First-principles data

DFT-PBEsol run on SnO, two-dimensional crystal, +1% biaxial strain in its plane finished: calculated band gap Eg = 2.94 eV
LDA (VWN) run on CuBiBr2I2 (P2/m), at 6 GPa (remark: doubtful) finished: harmonic mean of the directional hole effective masses = 0.698 m0
PBEsol+D3 run on t-Te (remark: without LO-TO splitting) finished: highest phonon wavenumber at q = 0 (without LO–TO splitting) = 123 1/cm [experimental value: highest zone-centre phonon = 140 cm⁻¹ (trigonal, 300 K, Raman scattering)]
rigid-ion Morse (force field) run on GeSi3O8 (C2/m, No. 12) finished: volume per atom = 8.6 Å^3/atom
GFN1-xTB (tight binding) run on cubic TiS2 (Fd-3m, No. 227), at 2 GPa finished: volume per atom = 17.8 Å^3/atom [experimental value: TiS2 (C2/m) at ambient pressure: volume = 39.12 Å³/atom (diffraction)]
SevenNet-l3i5 (machine-learned potential) run on RuCo2Ni2Si10 (R-3m, No. 166), +1% biaxial strain in the (0001) plane finished: volume per atom = 13.5 Å^3/atom
DFT-PBEsol run on YGe2 (P6/mmm, No. 191) finished: volume per atom = 20.9 Å^3/atom
PET-MAD-S 1.6 (machine-learned potential) run on Ta2VN3 (P-6m2) finished: E_f = -1.34 eV per atom